Formula & Symmetry & Case & expt. & Method & Remark & Calculated smallest direct gap [eV] \\
\hline
(11$\bar{2}$0) ordered In$_{0.5}$Al$_{0.5}$Bi surface & #166 & 4.3 Å slab & - & PBE & - & 0.422 \\
InAlO3 & R3c & (11-20) surface, 7.8 Å film & - & PBE & - & 1.738 \\
GeTe & Ibam & - & - & HSE06 & doubtful: the step to a band edge, which was taken from another method's bands, may not hold here & 0.568 \\
Mo1 Se1 Te1 & #164 & - & - & PBEsol & - & 1.183 \\
(0 0 1) Si surface & - & d$_{slab}$ = 4.1 Å, hydrogen termination & bulk Si (Fd-3m): smallest direct gap 3.5 eV (approximate value) & r2SCAN+rVV10 & - & 2.788 \\
S4 Se2 Sn3 & #8 & - & - & HSE06@PBE & - & 1.744 \\
(11$\bar{2}$0) Bi2 Cd1 K2 Zn1 surface & #187 & 7.2 Å slab & - & HSE06 & - & 0.770 \\
Al1 B2 N3 & #8 & - & - & HSE06@PBE & - & 4.637 \\
Sb2 Te3 & #166 & freestanding sheet, 2 ML & - & PBE+D4 & - & 0.413 \\
rock-salt BaTe & Fm-3m & (110) surface, 12.5 Å film & - & HSE06@PBE & - & 1.975 \\
sinoite (Si$_2$N$_2$O) & - & - & - & PBEsol & - & 5.245 \\
ordered Cd$_{0.5}$Zn$_{0.5}$S & #160 & - & - & vdW-DF-cx & - & 1.332 \\
(0 0 1) Mg1 O1 surface & - & 12.6 Å slab & bulk Mg1 O1 (Fm-3m): band gap 7.6 eV & r²SCAN & - & 4.325 \\
Al2PSb & P3m1 & - & - & HSE06@PBE & - & 0.889 \\
(1 0 1) Cu1 Li1 S1 surface & #131 & 6.4 Å slab & - & PBE+D3 & - & 1.156 \\
Bi1 Sb1 Sn1 Te4 & #160 & freestanding sheet, 1 monolayer & - & HSE06 & - & 1.091 \\
(0 0 1) B1 RbCl surface & - & 6.5 Å slab & bulk RbCl (NaCl type, Fm-3m): band gap 8.2 eV & HSE06@PBE & - & 6.017 \\
cotunnite-type CaH2 & Pnma & (010) surface, 3.6 Å film & - & HSE06@PBE & - & 5.040 \\
(0 1 0) γ-Y$_2$Si$_2$O$_7$ surface & #14 & 16.2 Å slab & - & PBE & - & 4.240 \\
(10$\bar{1}$0) hexagonal CdTe surface & - & 16.2 Å slab & CdTe (P63mc): band gap 1.47 eV (film, UV-Vis absorption) & HSE06@PBE & - & 1.702 \\
Bi1 Sb1 Te3 & #160 & - & - & r2SCAN+D4 & - & 0.249 \\
SrBiO2Cl & Cmcm & - & band gap 3.5 eV (powder) & PBE+D3(BJ) & - & 3.494 \\
(11$\bar{2}$0) Al1 Ga1 N1 P1 surface & #156 & 7.0 Å slab & - & HSE06 & - & 2.028 \\
(1 0 0) Ge1 Sc2 Se2 Te2 surface & #44 & 8.6 Å slab & - & HSE03 & - & 0.937 \\
HfZrO4 & Pmmn & (010) surface, 3.6 Å film & - & RPBE & - & 3.822 \\
(1 0 0) ordered HgS$_{0.2}$Te$_{0.8}$ surface & #44 & 4.5 Å slab & - & PBEsol & - & 1.304 \\
Sb2 Sn1 Te4 & #166 & freestanding sheet, 2 ML & - & LAK & - & 0.472 \\
Be1 Cl2 & #164 & freestanding sheet, 3 ML & - & HSE06 & - & 7.717 \\
Bi1 Ge1 Sb1 Se4 & #160 & freestanding sheet, 1 monolayer & - & PW91 & doubtful: the gap is so narrow that the bands may be crossed or inverted & 0.409 \\
Ge1 Te4 Zr1 & #36 & freestanding sheet, 1 monolayer & - & vdW-DF2 & - & 0.785 \\
(1 1 0) O5 Ta2 surface & #65 & 3.7 Å slab & bulk O5 Ta2 (Amm2): band gap 4.0 eV (powder, diffuse reflectance) & HSE06@PBE & - & 4.689 \\
AlH3 & R-3c & (11-20) surface, 11.0 Å film & bulk AlH3 (R-3c): optical gap 3.72 eV (powder, UV-vis diffuse reflectance absorption edge) & r²SCAN & - & 3.052 \\